Calculated properties

According to DFT-PBE, Cs3Sb2I9 [P-3m1] has a volume of 49 Å³ per atom. As measured, it has a volume of 46.04 Å³/atom (diffraction).
According to DFT (LDA), CN2Nb2V [I4mm] has a calculated band gap of 0.0 eV.
At the PBEsol+D3(BJ) level, As2BIn [P-4m2] (under biaxial strain of +1.5% in the (001) plane) shows a density of states within about 0.2 eV of the Fermi level of 0.038 states/eV per atom, an energy relative to the unstrained cell of 3.366 meV/atom and a mean in-plane stress, positive in tension of 1.959 GPa.
According to DFT-PBEsol, In5Cl9 [R-3c] (+1.2% biaxial strain in the (0001) plane) has a volume of 27 Å³ per atom. In experiments on unstrained In5Cl9 (R-3c), the volume is 28.01 Å³/atom (diffraction).
At the SCAN level, IrPt3Si4 [Pm] ((010)-plane biaxial strain: +2.4%, cell clamped out of plane) shows a calculated band gap of 0.0 eV.
At the DFT-PBEsol level, ordered Mg0.5Zn0.5S0.5Se0.5 [R3m] shows a mean electron effective mass of 0.15 electron masses.
According to DFT-PBE, O12Ru2Sr6Zn [C2/m] has a shortest distance from Ru to its first shell of neighbours of 1.901 Å and a longest distance from Ru to its first shell of neighbours of 2.063 Å.
At the DFT-HSE06 level, SnTe2 [Fd-3m] shows a calculated band gap of 0.0 eV.
According to SevenNet-0 (machine-learned potential), CdMnS2 [P3m1] (fixed CdMnSe2 cell) has a lowest optical phonon at the zone centre (negative if imaginary) of 67.06 cm⁻¹.
According to rev-vdW-DF2, CuInO [Pma2] has a volume of 18 Å³ per atom.
At the MACE-MPA-0 (machine-learned potential) level, ZrTiCu2 [Cm] (+1% uniaxial strain along [001]) shows an energy relative to the unstrained cell of 0.211 meV/atom and a uniaxial stress, positive in tension of 0.472 GPa.
According to DFT-PBEsol, NaMnVF6 [P42nm] (+1% biaxial strain in the (001) plane) has a net magnetic moment of 0.8 μB per atom.
According to PET-OMat-S (machine-learned potential), CuRuTa2 [P4mm] has a volume of 16 Å³ per atom.
According to DFT-PBE, MnTe6Zn5 [P3m1] has a formation energy of -0.4 eV per atom.
According to DFT-PBEsol, ordered LiIn0.5Al0.5 [Fm-3m] (fixed Li2AgAl cell) (remark: without LO-TO splitting) has a highest zone-center phonon frequency of 416 cm⁻¹.
According to DFT-PBEsol, a sheet of GeTe has a mean in-plane Young's modulus of the sheet of 50.18 N/m.
According to HSE06@PBE, LaBiAl2O6 [P42/mcm] has a calculated band gap of 4.2 eV.
According to DFT-PBEsol, B3Ga4P7 [Cm] has a mean electron effective mass of 0.33 electron masses.
At the DFT-PBEsol level, C2N2Ti3V [R3m] ((0001)-plane biaxial strain: -4.5%, cell clamped out of plane) shows a calculated band gap of 0.0 eV.
At the DFT-PBEsol level, layered α-AlLiO2 (under biaxial strain of -1% in the (0001) plane) (remark: without LO-TO splitting) shows a highest zone-center phonon frequency of 727 cm⁻¹.
At the DFT-PBEsol level, ordered In0.4Ga0.6P [R3m] (P = 2 GPa) (remark: without LO-TO splitting) shows a highest zone-center phonon frequency of 384 cm⁻¹.
At the PW91 level, CuNiRu2 [Pmmm] (under biaxial strain of +1.5% in the (001) plane) shows a density of states within about 0.2 eV of the Fermi level of 1.139 states/eV per atom and a mean Fermi velocity of 3.392 10⁵ m/s.
According to DFT-PBE, C3Nb2Ta [P-3m1] (under biaxial strain of +0.8% in the (0001) plane) has a strain normal to the (0001) plane of -0.554 %.
According to r²SCAN+rVV10, Hg3S2Te [I4/mmm] has a calculated band gap of 0.0 eV.
At the PET-MAD-S 1.6+D3(BJ) (machine-learned potential) level, ordered Cd0.5Hg0.5I2 [P-4m2] shows a volume of 40 Å³ per atom.
According to HSE06@PBE, ordered Hf0.75Zr0.25O2 [Amm2] (ε_[100] = -1.6%, uniaxial) has a calculated band gap of 6.4 eV.
At the rSCAN level, Hf2N3Nb [P-3m1] shows a calculated band gap of 0.0 eV.
At the rVV10 level, I2LaPPb [P-6m2] shows a formation energy of -0.7 eV per atom.
At the DFT (LDA) level, ZrN [P63/mmc] (+3% biaxial strain in the (0001) plane, other dimensions held) shows a calculated band gap of 0.0 eV. In experiments on unstrained ZrN (phase not stated), the band gap is 0 eV (metallic, no gap).
According to DFT-PBE, Al2C3Ti5 MAX phase (remark: doubtful: it includes the strain energy of another functional's geometry) has a formation energy of -0.8 eV per atom.
According to DFT-PBE, CsRbGe2Br6 [P4/mmm] has a density of 3.987 g/cm³, a mean distance to the nearest neighbour of 3.024 Å, a lattice constant a of 5.600 Å, a lattice constant c of 22.40 Å and a mean distance from the Ge site to its 6 nearest neighbours of 2.800 Å.
At the DFT-PBEsol level, HfZr3C4 [Pm-3m] shows a density of states within about 0.2 eV of the Fermi level of 0.134 states/eV per atom.